Computed values

CsHgAlF6 (P312) by PET-MAD-S 1.6 (machine-learned potential) => bulk elastic modulus 34 GPa
Nb5O2 (I4/mmm) by r2SCAN+D3(BJ) => bulk elastic modulus 224 GPa
TaBaP2 (R-3m) by PET-OMat-S (machine-learned potential) => bulk elastic modulus 84 GPa
NiCuAsO (P4/nmm) by PET-OMAD-S (machine-learned potential) => bulk elastic modulus 84 GPa
Mo5Nb2 (C2/m) by PET-OMAD-S (machine-learned potential) => bulk elastic modulus 229 GPa
CuIrBa2O6 (Fm-3m) by DFT-PBEsol => bulk elastic modulus 128 GPa
AlGa4N2As3 (R3m) by SevenNet-l3i5 (machine-learned potential) => bulk elastic modulus 75 GPa
MgCs2ClI3 (Immm) by DFT-PBEsol => bulk elastic modulus 16 GPa
B6NP5 (Pmm2) by PET-MAD-S 1.6 (machine-learned potential) => bulk elastic modulus 183 GPa
TlKBr2 (R-3m) by SOGGA11-X => bulk elastic modulus 18 GPa
In4HgPd (Fd-3m) by PET-MAD-S 1.6 (machine-learned potential) => bulk elastic modulus 59 GPa
In5Sn3 (P4/mmm) by DFT-PBEsol => bulk elastic modulus 49 GPa
Sc5SeTe4 (R-3m) by MACE-MPA-0 (machine-learned potential) => bulk elastic modulus 61 GPa
indium monoselenide (P63mc) by PET-OMat-S+D3(BJ) (machine-learned potential) => bulk elastic modulus 28 GPa [experiment: InSe (3-layer polytype, R3m): bulk modulus = 24 GPa (single crystal, single-crystal X-ray diffraction under pressure)]
SrRuCuZn (R3m) by PET-OMat-S (machine-learned potential) => bulk elastic modulus 56 GPa
Ni (Fm-3m) by DFT (LDA) => bulk elastic modulus 260 GPa [experiment: bulk modulus = 180 GPa (fcc)]